DFT results

DFT-HSE06 gives SnGeSe₂ in Pmn2₁, No. 31 (remark: doubtful: it includes the strain energy of another functional's geometry) an energy relative to the P21/c ordering of 3.988 meV/atom.

HSEsol gives Hf2RuAl3 in P63/mmc (+3.6% uniaxial strain along [11-20]) a V/N of 17 Å^3/atom.

PET-OMat-S (machine-learned potential) predicts that NiAg6 in R-3m has a formation enthalpy of 0.1 eV per atom.

MACE-MPA-0 (machine-learned potential) gives the Sc-Ag-Zn compound Sc₂AgZn in Pmma, No. 51 a V/N of 20 Å^3/atom.

DFT-PBEsol predicts that the Cr-Ru compound CrRu₈ in I4/mmm, No. 139 has a formation enthalpy of 0.1 eV per atom.

DFT-PBEsol gives CsNa2SbSe4 in I-42m (+1.6% uniaxial strain along [100]) an electron band mass of 0.72 mₑ.

HSE12s gives the Sc-Mg-Ag-Au compound ScMgAg₂Au₃ in C2, No. 5 an electronic density of states near the Fermi level (within about 0.2 eV) of 0.354 states/eV per atom.

r2SCAN+D3(BJ) gives Ti₂Sn₃S₅Se₅ in Cm, No. 8 (biaxially strained by +4.5% in the (001) plane, cell otherwise fixed) an elastic strain energy of 40.16 meV/atom and a ⟨σ∥⟩ (tension positive) of 5.682 GPa.

PET-OMat-S (machine-learned potential) predicts that pyrochlore In₂Ge₂O₇ (uniaxial strain ∥ [110]: +1.2%) has a V/N of 11 Å^3/atom. As measured, unstrained In2Ge2O7 (C2/m) has a volume of 12.54 Å³/atom (diffraction).

DFT-r2SCAN predicts that the Sc-Ta-Nb compound ScTa₆Nb₂ in P-3m1, No. 164 has a calculated energy gap of 0.0 eV.

DFT-r2SCAN gives the Al-Pb compound Al₈Pb in I4/mmm, No. 139 a V/N of 18 Å^3/atom.

DFT-PBEsol predicts that Hf3Sn in Pm-3n has a lowest q = 0 optical phonon frequency ν_opt (minus sign if imaginary) of 71.79 cm-1.